Calculated properties

Q: What does PET-OMat-S (machine-learned potential) give for ordered ZrMo0.5W0.5Fe4 (space group P3m1, trigonal)?
A: The bulk modulus K is 108 GPa.

Q: What does DFT-PBE give for Ti (space group Fm-3m, cubic)?
A: The bulk modulus K is 107 GPa.
In the lab, Ti (α (hcp), P63/mmc) shows a bulk modulus of 107.3 GPa (298 K, derived from measured elastic constants).

Task: estimate the rigid-ion Morse (force field) result for MgMnO2 (space group Cm, monoclinic) (remark: doubtful: it relaxed to a cell whose proportions differ from the given one's by over 8%).
Answer: bulk modulus K 96 GPa

Task: estimate the SevenNet-0 (machine-learned potential) result for Mn6AgZnN2 (space group P4/mmm, tetragonal).
Answer: bulk modulus K 69 GPa

Task: estimate the PET-OMAD-S (machine-learned potential) result for GeSi3C3Sn (space group Cm).
Answer: bulk modulus K 140 GPa

Q: What does DFT-PBE give for alpha-Mg3Bi2 (space group P-3m1, trigonal)?
A: The bulk modulus K is 37 GPa.
In experiments on Mg3Bi2 (P-3m1), the bulk modulus is 37 GPa (trigonal CaAl2Si2-type, 300 K, equation of state fit to powder XRD).

Task: estimate the PET-OMat-S (machine-learned potential) result for NaCrMoS4 (space group P2/m, monoclinic).
Answer: bulk modulus K 35 GPa

Q: What does DFT-r2SCAN give for Ru3Sb (space group Pm-3m, cubic)?
A: The bulk modulus K is 253 GPa.